DFT results

[r²SCAN+U] MoFe3Sr4O12 (space group Cm): computed band gap = 0.97 eV
[HSE06] InCuRb2Cl6 (space group R-3m): computed band gap = 1.92 eV
[HSE06] W3KSe3 (space group P63/m): computed band gap = 0.00 eV
[r²SCAN+U] V2OF5 (space group Ima2): computed band gap = 1.51 eV
[HSE06] wurtzite-derived WZn3N4: computed band gap = 3.85 eV [observed: band gap 4.0 eV (powder, diffuse reflectance)]
[HSE06] K2NiPt2Se4 (space group Fmmm): computed band gap = 1.33 eV
[HSE06] VMnO4 (space group Pnc2): computed band gap = 0.00 eV
[PBE0] ScF3 (space group P6/mmm): computed band gap = 9.59 eV
[r²SCAN+rVV10] CoAs (space group Pnma): computed band gap = 0.00 eV [observed: band gap 0 eV (a metal, no gap)]
[r2SCAN] NaZn4Sb3 (space group P-6m2): computed band gap = 0.00 eV
[r2SCAN] CoMgGe (space group Imma): computed band gap = 0.00 eV
[r2SCAN] AlTh2H4 (space group I4/mcm): computed band gap = 0.00 eV